{"formula": "intermetallic W3Mo", "sg": "Fm-3m, No. 225", "xc": "PBEsol", "volume [Å³ per atom]": 15.6}
{"formula": "magnesium ditelluride (MgTe2)", "sg": "P-3m1, No. 164", "xc": "vdW-DF3-opt2", "volume [Å³ per atom]": 28.8, "observed": "MgTe2 (Pa-3): volume 28.89 Å³/atom (diffraction)"}
{"formula": "tantalum selenide (Ta3Se2)", "sg": "I4/mmm, No. 139", "xc": "vdW-DF-cx", "volume [Å³ per atom]": 19.0}
{"formula": "CaGe2O5", "sg": "P-1", "xc": "r2SCAN", "volume [Å³ per atom]": 11.4, "observed": "volume 11.35 Å³/atom (diffraction)"}